DFT results

compound & symmetry & method & formation enthalpy [eV/atom] & lab value \\
\hline
cubic ZnS & - & B3LYP & -1.02 & formation enthalpy -202.9 kJ/mol, or -1.051 eV/atom (sphalerite, 298 K) \\
hexagonal MnPtGa & P63/mmc & MACE-MPA-0 (a learned potential that was trained on PBE), at its own relaxed structure and not DFT's & -0.46 & - \\
MgCu2-type ScNi2 & - & r2SCAN+D3 & -0.50 & formation enthalpy -129 kJ/mol (give or take 0.024, by direct synthesis calorimetry) \\
D024 ZrPd3 & P63/mmc & optB88-vdW & -0.85 & formation enthalpy -337.6 kJ/mol (powder, direct synthesis calorimetry) \\